DFT results

Q: What does PET-OMat-S (machine-learned potential) give for the Mo_Zr defect in zirconium nitride (I4/mmm) (-0.75% (001) epitaxial strain, dopant fraction 1/16)?
A: The ΔE_sub is 3.17 eV.

Q: What does HSE06 hybrid DFT give for 1T-tin diselenide (P3̄m1)?
A: The calculated band gap is 1.31 eV.
Experiment gives it a band gap of 1.0 eV (CdI2 type (C6), indirect).

Q: What does DFT-LDA give for a neutral Cr vacancy (6-fold site) in a sheet of Cr3AlO4Cl4 (24-atom cell)?
A: The total spin magnetic moment of the cell is 12 Bohr magnetons and the highest spin moment of any atom is 2.386 Bohr magnetons.

Q: What does DFT (PBE) give for B₂PN (P4̄m2)?
A: The mixing enthalpy with respect to F4̄3m BN and F4̄3m BP is 532.2 meV/atom.

Task: estimate the DFT (PBEsol) result for a (010) slab of strontium chloride (Pnnm) (16.6-Å-thick slab).
Answer: surface formation energy 0.26 J m⁻²

Q: What does DFT (PBE) give for the Cu_Ru defect in marcasite-type ruthenium diantimonide (-2.4% (001) epitaxial strain, dopant fraction 1/8)?
A: The length of lattice vector a is 5.874 angstrom, the length of lattice vector b is 6.581 angstrom, the c lattice constant is 3.336 angstrom, the average of the 6 shortest interatomic distances from the doping site is 2.662 angstrom and the ΔV_atom/V_atom is 1.943 %.

Task: estimate the DFT (PBEsol) result for GaAl2PAs2 (Cm).
Answer: formation energy -0.43 eV atom⁻¹

Q: What does DFT (PBEsol) give for the Zn_Au defect in W₂AuAl₅ (P4/mmm) (1 in every 4 substituted) (remark: doubtful: it includes the strain energy of another functional's geometry)?
A: The ΔE_sub is -0.89 eV.

Q: What does r2SCAN meta-GGA give for the (0001) surface of ScSn3 (P63/mmc) (11.3 Å film)?
A: The surface formation energy is 0.40 J m⁻².

Q: What does PET-OMat-S (machine-learned potential) give for the P_C defect (site 2 of 2) in Ta₂NbC₃ (C2/m) (1 in every 15 substituted)?
A: The ΔE_sub is 1.34 eV.

Task: estimate the PET-MAD-S 1.6 (machine-learned potential) result for Li₄PH (I4₁/a).
Answer: formation energy -0.59 eV atom⁻¹

Task: estimate the PBE+D3(BJ) result for Al₄PAs₃ (Pmm2).
Answer: calculated maximum bandgap in the neighbourhood of the Fermi energy 1.312 eV and calculated E_gap (HOMO-LUMO) 1.312 eV

Q: What does DFT (PBEsol) give for hafnium silicate (P2₁)?
A: The length of lattice vector a is 7.919 angstrom, the length of lattice vector b is 7.945 angstrom, the c lattice constant is 7.920 angstrom, the mass per unit volume is 3.607 g cm⁻³, the mean nearest-neighbour distance is 1.723 angstrom and the lattice parameter β (conventional cell) is 90.45 degrees.
As measured, HfSiO4 (hafnon, zircon type, I41/amd) has a density of 7 g/cm³.

Q: What does DFT-LDA give for a (112̄0) slab of InAlSb₂ (P3m1) (6.8-Å-thick slab)?
A: The IP is 5.12 eV.

Task: estimate the r²SCAN+rVV10 result for Bi substituting for Mn in MnAl2O4 spinel (Fd-3m) (1 in 8).
Answer: ΔE_sub 6.56 eV

Q: What does HSE06@PBE give for a (100) slab of beta-gallium oxide (C2/m) (17.9-Å-thick slab)?
A: The IP is 8.39 eV.

Task: estimate the DFT (PBEsol) result for a (001) slab of AgTaS₃ (Pnma) (6.1-Å-thick slab).
Answer: surface formation energy 0.17 J m⁻²

Q: What does DFT (PBE) give for a (112̄0) slab of PbCdTe₂ (R3̄m) (9.0-Å-thick slab)?
A: The surface formation energy is 0.14 J m⁻².

Q: What does DFT (PBEsol) give for Li₄SiGeO₆ (Cm)?
A: The mean electronic dielectric constant ε_∞ is 2.884 and the n_avg (long-wavelength limit, mean over directions) is 1.698.

Task: estimate the DFT-LDA result for GaAl3N4 (P-43m).
Answer: calculated maximum bandgap in the neighbourhood of the Fermi energy 3.380 eV and calculated E_gap (HOMO-LUMO) 3.380 eV
As measured, Al0.75Ga0.25N (alloy, wurtzite, P63mc) has a band gap of 5.25 eV (film, 300 K, deep-UV photoluminescence).

Task: estimate the optB88-vdW result for PbCd4Se5 (Imm2).
Answer: calculated min. direct gap 1.279 eV

Task: estimate the rev-vdW-DF2 result for Mn₂P₂As₃Cl₃ (P31m).
Answer: formation energy -0.32 eV atom⁻¹

Q: What does r2SCAN meta-GGA give for the Ta_Nb defect in a sheet of NbWS₂Te₂ (doped with 25% tantalum) (remark: doubtful)?
A: The workfunction is 4.90 eV.

Task: estimate the DFT (PBEsol) result for a (100) slab of TiMoSi₂ (Pmn2₁) (5.9-Å-thick slab).
Answer: DOS near E_F (about ±0.2 eV) 0.763 states/eV per atom

Q: What does PET-OMat-S (machine-learned potential) give for Mo4FeCoB4 (P4/m)?
A: The formation energy is -0.43 eV atom⁻¹.

Task: estimate the DFT (PBEsol) result for alpha-cadmium sulfate.
Answer: formation energy -1.44 eV atom⁻¹
As measured, it has a formation enthalpy of -933.2 kJ/mol (powder, standard thermochemical table).

Q: What does DFT (PBEsol) give for the Hg_Al defect (site 4 of 4) in GaAl₂N₃ (Cm) (1 in every 12 substituted)?
A: The length of lattice vector a is 11.61 angstrom, the length of lattice vector b is 3.158 angstrom, the c lattice constant is 7.510 angstrom, the average of the 4 shortest interatomic distances from the doping site is 2.204 angstrom and the ΔV_atom/V_atom is 2.849 %.

Q: What does HSE06@PBE give for a neutral Y vacancy in M'-YTaO4 (P2/c) (24-atom cell)?
A: The calculated maximum bandgap in the neighbourhood of the Fermi energy is 3.409 eV, the calculated E_gap (HOMO-LUMO) is 0.993 eV, the total spin magnetic moment of the cell is 3 Bohr magnetons and the highest spin moment of any atom is 0.311 Bohr magnetons.
In experiments on undoped YTaO4 (P2/c), the band gap is 5.1 eV (powder, absorption edge and luminescence excitation).

Task: estimate the PBE+D3(BJ) result for the As_Sb defect (site 1 of 3) in SbTe (P3̄m1) (doped with 4.17% arsenic).
Answer: length of lattice vector a 4.288 angstrom, c lattice constant 23.28 angstrom, average of the 6 shortest interatomic distances from the doping site 2.973 angstrom and ΔV_atom/V_atom -0.566 %

Q: What does CHGNet 0.3.0 (machine-learned potential) give for MoW3O12 (Im-3m)?
A: The Debye temperature derived from elastic moduli is 534.4 K.

Task: estimate the r2SCAN meta-GGA result for Al₆PAs₅ (P3m1).
Answer: calculated maximum bandgap in the neighbourhood of the Fermi energy 1.740 eV and calculated E_gap (HOMO-LUMO) 1.740 eV

Task: estimate the DFT (PBEsol) result for the Li_Ag defect in Mg₂PdAg (P4/mmm) (1 in every 8 substituted).
Answer: DOS near E_F (about ±0.4 eV) 0.357 states/eV per atom